## monoclinic W₁₈O₄₉
r2SCAN results
cohesive energy: 6.50 eV per atom

## AgAsSe₂ (R3̄m)
r²SCAN-L results
formation energy: -0.1 eV/atom
measured: AgAsSe2 (phase not stated): formation enthalpy -54.4 kJ/mol (298 K, EMF)

## ilmenite-type TiMnO₃
B3LYP results
lattice constant a: 5.157 Å
lattice constant c: 14.444 Å
measured: a = 5.155, c = 14.18 Å (pyrophanite, ilmenite type, 298 K, X-ray diffraction)

## Mn₃B₄ (Immm)
rev-vdW-DF2 results
lattice constant a: 2.944 Å
lattice constant b: 2.969 Å
lattice constant c: 12.610 Å
measured: a = 2.96, b = 3.032, c = 12.86 Å (diffraction, on the paper's own axes)

## cubic ZrBaO₃
LDA results
electronic permittivity: 4.91
measured: electronic permittivity 4

## CuAs₂O₄ (P4₂/mbc)
HSE06+D3 results
formation energy: -1.1 eV/atom

## HoB₂ (P6/mmm)
RPBE results
lattice constant a: 3.304 Å
lattice constant c: 3.857 Å
measured: a = 3.281, c = 3.811 Å (hexagonal)

## PdMn (Pm3̄m)
PBE0 results
spin moment of Mn: 4.39 μB
measured: PdMn (P4/mmm): ordered moment 4.4 μB (for Mn, neutron diffraction)

## Ti₃Nd₂BaO₁₀ (P2₁/m)
BLYP results
remark: 4f levels left out
computed least direct gap: 2.33 eV

## rock-salt PbSe (Fm-3m)
r²SCAN-L results
remark: without LO-TO splitting
highest zone-center phonon: 28 cm-1
measured: zone-centre TO phonon 44 cm⁻¹ (NaCl type, 77 K)

## B33 PdZr
r2SCAN results
volume: 19 Å³/atom

## α-Hf
r²SCANh results
lattice constant a: 3.205 Å
lattice constant c: 5.063 Å
measured: a = 3.188, c = 5.042 Å (α, hcp, 273 K)